Simulation summary

G-phase Co<sub>16</sub>Hf<sub>6</sub>Si<sub>7</sub> / r²SCAN / density: 10.20 g/cm³ / energy above competing phases: -65 meV/atom / cohesive energy: 5.66 eV/atom / states at Fermi level: 0.39 per eV per atom
(101) BeCd<sub>11</sub>Mg<sub>4</sub>Te<sub>16</sub> surface (I-42m, tetragonal) / r²SCAN / surface energy: 0.3 J/m²
Ni<sub>3</sub>O<sub>6</sub>Tl (C2/m, monoclinic) / r²SCAN / computed least direct gap: 0.49 eV
(10-10) Au<sub>2</sub>Cd<sub>3</sub> surface (R-3m, rhombohedral) / r²SCAN / surface energy: 0.7 J/m²
BaCa<sub>2</sub>Ga<sub>6</sub>O<sub>12</sub> (P-6, hexagonal) / the study of doping limits (r2SCAN, against HSE06's band edges) / n-type doping limit below the conduction-band bottom: 4.45 eV / p-type doping limit above the valence-band top: 3.45 eV
B<sub>2</sub>CuRh<sub>5</sub>Sc<sub>2</sub> (P4/mbm, tetragonal) / r²SCAN / formation energy: -0.8 eV per atom
Hf<sub>3</sub>Ir<sub>2</sub>Y (Fd-3m, cubic) / r²SCAN / shear modulus: 36 GPa / Young's modulus: 98 GPa
AsSe<sub>3</sub>Y<sub>4</sub> (I4/mmm, tetragonal) / r2SCAN+rVV10 / magnetic moment: 0.0 μB per atom
Cu<sub>4</sub>Si<sub>2</sub>Y (Cmmm, orthorhombic) / r²SCAN / shear modulus: 68 GPa / Young's modulus: 173 GPa
GaIrO<sub>4</sub> (I4<sub>1</sub>md, tetragonal) / r²SCAN / bulk modulus: 241 GPa
Th3Ni3Sb4 (I-43d) / HSE06+D3 / computed least direct gap: 1.25 eV / density: 10.81 g/cm³ / energy above competing phases: -223 meV/atom
NpO<sub>12</sub>Sm<sub>6</sub> (R-3, rhombohedral), ion: Ag, by: interstitial, directions: 1 / r2SCAN (on a learned potential's structures, which DFT didn't relax again where its forces were small, with any size correction from that potential's own relaxations) / migration barrier for interstitial Ag along the easiest path: 1.98 eV
(0001) Cu<sub>2</sub>LiS<sub>2</sub> surface (P-3m1, trigonal) / r²SCAN / work function: 5.5 eV
Al<sub>2</sub>Nb (P6<sub>3</sub>/mmc, hexagonal) / r²SCAN / density: 5.17 g/cm³ / energy above competing phases: 94 meV/atom / cohesive energy: 4.90 eV/atom / states at Fermi level: 0.59 per eV per atom
(211) Si<sub>2</sub>Ti<sub>3</sub> surface (P4/mbm, tetragonal) / the study of adsorption in BEEF-vdW (on RPBE's structures) / spread of the adsorption energy of H over BEEF-vdW's ensemble: 0.07 eV
antiperovskite Ba<sub>3</sub>OSn (Pm-3m, cubic) / r2SCAN+rVV10 / magnetic moment: 0.0 μB per atom
As<sub>4</sub>BeSn<sub>2</sub>Zn (I-4, tetragonal), point defect N<sub>As</sub> / the study of a defect (r2SCAN, against HSE06's band edges) / defect's formation energy in mid-gap, under the growth that favours it: 2.89 eV / defect's formation energy in mid-gap on its cheapest site, under the growth that favours it: 2.89 eV
Mg<sub>2</sub>O<sub>4</sub>Zr (C2/m, monoclinic), point defect S<sub>i</sub> / r2SCAN, against HSE06's band edges / defect's donor level, below the conduction-band bottom: 3.15 eV / defect's acceptor level, above the valence-band top: 3.35 eV / defect's deepest level, from the nearer band edge: 2.42 eV
Nb<sub>2</sub>RuTa<sub>2</sub> (I4/mmm, tetragonal) / r²SCAN / shear modulus: 83 GPa / Young's modulus: 221 GPa
Ba3Nb2O8 (R-3), no spin / r²SCAN / volume: 17 Å³ per atom; vs experiment: Ba3Nb2O8 (R-3m): volume = 17.29 Å³/atom (diffraction)
GeO (P2<sub>1</sub>2<sub>1</sub>2<sub>1</sub>, orthorhombic) / r²SCAN / volume: 15 Å³ per atom
Ca<sub>6</sub>GeO<sub>8</sub> (Fm-3m, cubic) / r2SCAN, quasi-harmonic to first order / mean linear thermal expansion at 300 K by r2SCAN: 10.3 10⁻⁶/K / mean linear thermal expansion from 300 to 1000 K by r2SCAN: 11.7 10⁻⁶/K / mean Grüneisen parameter at 300 K by r2SCAN: 1.43 / thermal pressure coefficient at 300 K by r2SCAN: 3.47 MPa/K
GeHInSr (P3m1, trigonal) / HSE06 / computed band gap: 0.9 eV
Ni2NbSn (Fm-3m), (110) surface / RPBE / adsorption energy of H by RPBE: -0.66 eV / adsorption energy of OH by RPBE: -1.017 eV / adsorption energy of H less that of OH by RPBE: 0.35 eV
Mg2AlCr3S8 (R-3m), (01-12) surface / r²SCAN / adsorption energy of whole CH4 in r2SCAN: -0.26 eV
L12 HfRh<sub>3</sub> / r²SCAN / density: 13.51 g/cm³ / energy above competing phases: -95 meV/atom / cohesive energy: 6.47 eV/atom / states at Fermi level: 0.80 per eV per atom
Bi<sub>16</sub>MnO<sub>56</sub>Sn<sub>15</sub> (P-1, triclinic) / r²SCAN / density: 8.36 g/cm³ / energy above competing phases: 17 meV/atom / cohesive energy: 4.44 eV/atom
As<sub>4</sub>CdMgSn<sub>2</sub> (I-4, tetragonal) / r²SCAN / density: 5.00 g/cm³ / energy above competing phases: 0 meV/atom / cohesive energy: 2.91 eV/atom
Ru5Ir4 (I4/mmm), (301) surface / RPBE / adsorption energy of N by RPBE: -0.80 eV
Al<sub>16</sub>Hf<sub>6</sub>Pt<sub>7</sub> (Fm-3m, cubic) / r²SCAN / volume: 16 Å³ per atom
Au<sub>2</sub>InSc (Fm-3m, cubic), compare: mixture / BEEF-vdW against the same mixture relaxed again / energy in BEEF-vdW above the mixture of its competing phases: -7 meV per atom
(0001) As<sub>2</sub>O<sub>6</sub>Pd surface (P-31m, trigonal) / r²SCAN / ionization energy: 5.9 eV